Computed values

At the r2SCAN level, a random alloy of SrIn0.5Y1.5O4 [Pnma] shows an E_form of -3.27 eV/atom.
At the r2SCAN level, a chemically disordered alloy of Pt0.254Au0.746 [No. 225] shows an E_form of 0.02 eV/atom.
According to r²SCAN+rVV10, In3Te4 [No. 166] has an E_form of -0.40 eV/atom.
At the r²SCAN+rVV10 level, a chemically disordered alloy of CdSe0.514Te0.486 [No. 216] shows an E_form of -0.61 eV/atom.
At the r2SCAN level, Ca6Pd2Bi [Immm] shows an E_form of -0.62 eV/atom.
At the r²SCAN+rVV10 level, NpHg2RbBr8 [No. 2] shows an E_form of -1.20 eV/atom.
At the r2SCAN level, a chemically disordered alloy of Lu0.5Ti0.5B2 [No. 191] shows an E_form of -0.88 eV/atom.
At the r2SCAN level, a random alloy of Y3Ga0.25Al0.75C [Pm-3m] shows an E_form of -0.55 eV/atom.
At the r2SCAN level, a chemically disordered alloy of Nb3Te0.75Bi0.25 [No. 223] shows an E_form of -0.19 eV/atom.
According to r2SCAN, a chemically disordered alloy of CaRh1.5Cu0.5Si2 [No. 139] has an E_form of -0.86 eV/atom.
According to r2SCAN, a chemically disordered alloy of CaCuRhSi2 [No. 139] has an E_form of -0.70 eV/atom.
According to r2SCAN, FeSbTe [No. 14] has an E_form of -0.01 eV/atom.
According to r²SCAN+rVV10, Al2Te5 [No. 12] has an E_form of -0.38 eV/atom.
At the r²SCAN+rVV10 level, Te2SO7 [No. 31] shows an E_form of -1.25 eV/atom.
According to r²SCAN+rVV10, VAuO4 [No. 9] has an E_form of -1.40 eV/atom.
Experiment gives Mo2N (I41/amd) a formation enthalpy of -69.61 kJ/mol, or -0.2405 eV/atom (powder, 298 K, combustion calorimetry). According to r2SCAN, Mo2N [Pmmn] has an E_form of -0.36 eV/atom.
According to r2SCAN, a chemically disordered alloy of Fe0.375Si2.625N4 [No. 176] has an E_form of -1.03 eV/atom.
According to r2SCAN, a chemically disordered alloy of Sc0.5Ga1.5O3 [No. 12] has an E_form of -2.47 eV/atom.
At the r²SCAN+U level, a random alloy of Y0.25Pr0.75VO3 [Pnma] shows an E_form of -3.21 eV/atom.
At the r2SCAN level, CaTi5O11 [Pnma] shows an E_form of -3.36 eV/atom.
According to r2SCAN, Ga3CuP2Se2 [No. 115] has an E_form of -0.54 eV/atom.
According to r2SCAN, a random alloy of Ge0.929Hf0.071O2 [P42/mnm] has an E_form of -1.93 eV/atom.
According to r2SCAN, VAlO4 [No. 82] has an E_form of -2.82 eV/atom.
According to r2SCAN, NbTi2C2 [No. 15] has an E_form of -0.78 eV/atom.
At the r²SCAN+U level, a chemically disordered alloy of Mn0.5Zn0.5V2O4 [No. 88] shows an E_form of -2.38 eV/atom.
At the r2SCAN level, ScO [No. 59] shows an E_form of -3.14 eV/atom.
At the r²SCAN+U level, a random alloy of ZnCr0.5Fe1.5O4 [Fd-3m] shows an E_form of -1.84 eV/atom.
According to r2SCAN, Zr3Y5N8 [No. 166] has an E_form of -1.97 eV/atom.
According to r²SCAN+rVV10, a chemically disordered alloy of Sr0.062Cd0.938S [No. 186] has an E_form of -0.86 eV/atom.
At the r²SCAN+rVV10 level, a chemically disordered alloy of Ni0.25Pb0.75S [No. 225] (remark: The cell didn't keep the structure that is given, since its atoms lie 0.40 Å (rms) from their sites, so its values are those of a distorted form) shows an E_form of -0.50 eV/atom.
According to r²SCAN+rVV10, ULiBr4 [No. 12] has an E_form of -1.67 eV/atom.
According to r2SCAN, AlB2-type YbB2 has an E_form of -0.49 eV/atom.